AlMn [P4/mmm] | r²SCAN (remark: not the ground state) | electronic density of states near the Fermi level (within about 0.4 eV) 1.153 states/eV per atom | largest local spin magnetic moment μ_spin 2.648 μ_B [experiment: AlMn (τ, P4/mmm): ordered moment = 1.94 μB (for Mn)]
MnNi7 [Fm-3m], at 8 GPa | PBEsol+SOC | electronic density of states near the Fermi level (within about 0.2 eV) 1.258 states/eV per atom | largest local spin magnetic moment μ_spin 3.077 μ_B | largest absolute orbital contribution to an atom's magnetic moment 0.061 μ_B
bismuth niobate [C2/c], (010) biaxial strain, ε = -1.5% | HSE06 | calculated minimum vertical band gap 3.818 eV | strain energy 6.077 meV atom⁻¹ | average in-plane stress (tensile positive) -4.752 GPa [experiment: BiNbO4 (P-1): optical gap = 3.36 eV (at an unstated temperature, by diffuse reflectance, on a polycrystal)]
Zn3Au5 [P4/mmm] | HISS | electronic density of states near the Fermi level (within about 0.2 eV) 0.180 states/eV per atom
C6Al2Cl10N2S4 [P-1] | r²SCAN+D3(BJ) | frequency of the lowest Γ-point optical mode (negative values denote imaginary frequencies) 37.54 cm-1
C10H10Br6IN2P [C2/m] | RS-DDH | calculated energy band gap 2.5 eV
SnSiC3 [R3m] | rev-vdW-DF2 | electronic density of states near the Fermi level (within about 0.2 eV) 0.134 states/eV per atom
AlHf3N2 [Immm] | revTPSS (remark: doubtful: it includes the strain energy of another functional's geometry) | ΔEf -0.9 eV atom⁻¹
Bi4SiSe8 [F-43m] | SevenNet-0 (machine-learned potential) | Voigt–Reuss–Hill shear modulus 3.95 GPa | Young's modulus (Voigt–Reuss–Hill average) 11.26 GPa | C11 29.30 GPa | C12 22.45 GPa | C44 4.35 GPa | ν_VRH 0.424
niobium pentoxide [Pmma], (001) biaxial strain, ε = -1% | PBEsol | hole conductivity effective mass (directional harmonic mean) 1.707 m0 | strain energy 3.748 meV atom⁻¹ | average in-plane stress (tensile positive) -4.543 GPa
CrTi3C2N2 [P3m1] | r²SCAN | C33 606.7 GPa | C44 90.95 GPa | ν_VRH 0.289 | longitudinal wave velocity of the polycrystalline aggregate 9.158 km s⁻¹ | vt (polycrystal) 4.987 km s⁻¹ | θD^el 777.0 K
Zr4Sr3BaO12 [Amm2] | rigid-ion Morse (force field) | cell volume per atom 14 Å3/atom
LiCoN [Pmn21], +1.5% biaxial strain in the (010) plane | PBEsol+DMFT | largest local d moment surviving at long times in the paramagnet 0.277 μ_B | max. instantaneous d moment 1.581 μ_B | QP mass enhancement 1.474
RbBe4As3 [P4/mmm], on the lattice of CsBe4As3 | LDA | bulk modulus 43 GPa
TaHf5 [P-62m] | PET-OMAD-S (machine-learned potential) | cell volume per atom 21 Å3/atom
Ca4Sb2S [I-42d], (001) in-plane biaxial strain of +1%, no out-of-plane cell relaxation | PBEsol | strain energy 1.714 meV atom⁻¹ | average in-plane stress (tensile positive) 1.068 GPa
Pd5NiSi3 [I-4m2] | HSE06 | cell volume per atom 15 Å3/atom
Al3GaP3As [Pm] | HSE06 | calculated minimum vertical band gap 2.171 eV | hole conductivity effective mass (directional harmonic mean) 0.286 m0
SnIBr2 [C2/m], (001) biaxial strain, ε = -1% | r²SCANh | calculated minimum vertical band gap 3.087 eV
CaPt3Si2 [P6/mmm] | HSE06 | calculated energy band gap 0.0 eV
Al2SSe2 [I4_1md] | HSE06 | conduction-band effective mass 0.41 m0
AlCo2Ti [Fm-3m], fixed TiPt2Al cell | PBEsol | electronic density of states near the Fermi level (within about 0.2 eV) 0.453 states/eV per atom | average Fermi velocity 3.304 10⁵ m/s | electron spin polarization in an energy window around EF 78.90 % | largest local spin magnetic moment μ_spin 0.749 μ_B
Be4KAs3 [P4/mmm] | PET-OMat-S (machine-learned potential) | Voigt–Reuss–Hill shear modulus 29.91 GPa | Young's modulus (Voigt–Reuss–Hill average) 73.50 GPa | C11 132.2 GPa | C12 2.48 GPa | C13 19.53 GPa | C33 69.69 GPa
Co4TaTi3Si4 [Pmm2], fixed Ti3TaCo4Al4 cell | PBEsol | calculated energy band gap 0.0 eV
VZr2HfN4 [C2], FM | r²SCAN | unit-cell parameter a 6.417 Å | lattice parameter b 12.64 Å | unit cell dimension c 5.527 Å | crystal density 8.506 g/cm3 | avg. NN distance rNN 2.222 Å | interaxial angle β in the conventional cell 125.4 °
CB4Cl6O [R3m], at 1.5 GPa | evGW0@PBEsol | calculated minimum vertical band gap 6.969 eV
Hf2Sn3Se10 [C2/m] | rev-vdW-DF2 | ΔEf -0.7 eV atom⁻¹
Hf5C4O [Immm] | LDA | cell volume per atom 12 Å3/atom
Sn2Co4Mo3 [P-3m1], applied [1-100]–[0001] shear of +3.38% | HISS | calculated energy band gap 0.0 eV
BiN2F5 [Immm], (100) in-plane biaxial strain of +3%, no out-of-plane cell relaxation | PBEsol0 | calculated minimum vertical band gap 5.371 eV
AlCa2NS2 [Cmc2_1] | PBEsol | ΔEf -1.7 eV atom⁻¹
Hg3MgS4 [R3m] | BLYP+D3(BJ) | ΔEf -0.7 eV atom⁻¹